First-principles data

Within rev-vdW-DF2, Bi2S3 (P63mc) is found to have an average volume per atom of 26.4 Å^3/atom. When Bi2S3 (Pnma) is measured, the volume is 24.91 Å³/atom (diffraction).
Within DFT-r2SCAN, FeSi-type OsSi (P213) is found to have a ρ of 13.46 g/cm³ and an E_coh per atom of 6.73 eV atom⁻¹. Experiment gives it a density of 13.71 g/cm³ (FeSi type).
Within DFT-r2SCAN, RbSc2Hf2N5 (R-3m) is found to have an average volume per atom of 13.2 Å^3/atom.
Within r2SCAN+rVV10, Cs3Sc8Zr4O8N8 (Cm) is found to have a shear modulus of 46 GPa and an E of 123 GPa.
Within DFT-r2SCAN, NaLi5Ga7AlSb2Te12 (P1) is found to have an average volume per atom of 30.3 Å^3/atom.
Within r2SCAN+rVV10, CaP2O6N2H6 (P21/c) is found to have a ρ of 2.39 g/cm³, an E_hull (compound itself excluded from the hull) of 9 meV atom⁻¹ and an E_coh per atom of 4.62 eV atom⁻¹.
Within DFT-r2SCAN, ordered Zr0.5Ti0.5B2 (P6/mmm) is found to have an average surface energy γ_avg of the Wulff particle of 3.19 J/m^2, a degree of flatness of the equilibrium particle shape of 1.03, an equilibrium crystal shape (ECS) elongation of 1, an equilibrium morphology sphericity of 0.94 and a formation energy E_f of 5 nm NPs of -0.831 eV atom⁻¹.
Ti2Al5Ge (Cmmm) was studied in DFT-r2SCAN, where its average energy of a set of vacancies equals 1.74 eV.